Computed values

compound; symmetry; case; method; theoretical band gap [eV]; measured
ordered AlP0.5Sb0.5; P3m1; (0001) plane strained biaxially by -1.5%; HSE06; 0.9; -
antifluorite K2O; Fm-3m; -; HSE06; 3.2; -
TiP-type ZrAs; -; (0001) plane strained biaxially by +2%; PBEsol; 0.0; unstrained ZrAs (P63/mmc): band gap = 0 eV (metallic, no gap)
wurtzite CdTe; P6_3mc; -; HSE06@PBE; 1.5; CdTe (P63mc): band gap = 1.47 eV (film, UV-Vis absorption)
elpasolite K2NaScF6; Fm-3m; -; optB88-vdW; 7.1; -
Ge1 Pt1; P6_3/mmc; fixed PtSn cell; LDA; 0.0; unstrained Ge1 Pt1 (B31, Pnma): band gap = 0 eV (a metal, no gap)
Al1 As3 Ga2; I-4m2; ε_[100] = +0.75%, uniaxial; PBE0; 2.2; -
otavite (CdCO3); -; -; HSE06; 4.8; -
SrGaSiH; P3m1; +3.6% biaxial strain in the (0001) plane; HSE06@PBE; 0.6; -
La1 O2 Rb1; R-3m; external pressure of 2.5 GPa; mBJ; 4.9; -
rock-salt YS; Fm-3m; (001) plane strained biaxially by -1.6%; r2SCAN; 0.0; unstrained YS (Fm-3m): band gap = 0 eV (a metal, no gap)
S1 Zn1; P6_3/mmc; -; HSE06; 1.5; S1 Zn1 (sphalerite, F-43m): band gap = 3.6 eV (at Γ)